Computed values

DFT (LDA) gives MnTaVGe (F-43m, #216) (using the VCrMnGe cell parameters) a net magnetization of 0.00 μB per atom.
HSE06+BSE predicts that MgMoO<sub>4</sub> (magnesium molybdate) (C2/c, #15) has a lowest direct exciton binding energy of 1.264 eV, an energy of the lowest optically active exciton of 3.288 eV and a n<sub>BSE</sub>(589 nm) of 2.179. Measurements on MgMoO4 (C2/m) find a refractive index of 1.82 (powder, at 589 nm, least principal value, grain immersion in white light).
vdW-DF2 predicts that Al<sub>2</sub>CdZr (P4/mmm, #123) has a ΔH<sub>f</sub> of -0.28 eV atom⁻¹.
MACE-MPA-0 (machine-learned potential) gives Co<sub>3</sub>CrTe<sub>4</sub> (P-43m, #215) a volume of 22.1 Å³ per atom.